DFT results

We ran PBE+U on trigonal Co2 K2 O7 Si2 (P-31m) and found that its largest spin moment on one atom is 2.740 μB.
When hexagonal indium bismuthide (InBi) (P6_3/mmc) is calculated with r²SCAN (remark: doubtful), the density of states within about 0.2 eV of the Fermi level is 0.508 states/eV per atom.
When wurtzite magnesium telluride ((0001) in-plane biaxial strain of -3.6%, no out-of-plane cell relaxation) is calculated with GGA-PBEsol, the lowest optical phonon at the zone centre (negative if imaginary) is 25.73 cm⁻¹ and the mean electronic relative permittivity is 5.636.
When B4NAs3 (Pmm2) is calculated with GGA-PBEsol, the formation energy is 0.01 eV/atom.
When cubic intermetallic ZrZn3 (Pm-3m) is calculated with WC, the lowest optical phonon at the zone centre (negative if imaginary) is 110.5 cm⁻¹.
When K2Ba3Sr3 (R3m) is calculated with GGA-PBE, the volume is 62.7 Å³/atom.
We ran GGA-PBE on rhombohedral Ba2 O1 Te1 (R-3m) and found that its volume is 31.2 Å³/atom. Experiment gives Ba2 O1 Te1 (P4/nmm) a volume of 31.49 Å³/atom (200 K, diffraction).
We ran r²SCAN on Zr3Ge3N8 (C2) (+1% biaxial strain in the (100) plane) and found that its mean electron effective mass is 0.68 m_e.
We ran GLLB-SC on rhombohedral As1 S3 Tl3 (R3m) (P = 1.5 GPa) and found that its hole mass (harmonic mean over directions) is 0.417 m_e.
When tetragonal iron (Fe) (I4/mmm) is calculated with GGA-PBE, the density of states within about 0.4 eV of the Fermi level is 1.289 states/eV per atom and the largest spin moment on one atom is 1.632 μB. Experiment gives Fe (γ, Fm-3m) an ordered moment of 0.7 μB (for Fe, neutron diffraction).
We ran PET-OMat-S (machine-learned potential) on CoPt3GeSi3 (Pm) and found that its lowest optical phonon at the zone centre (negative if imaginary) is 58.01 cm⁻¹.
When Fe2CoNi (P4/mmm) (+0.5% biaxial strain in the (001) plane) is calculated with GGA-PBEsol, the net magnetic moment is 1.63 μB/atom.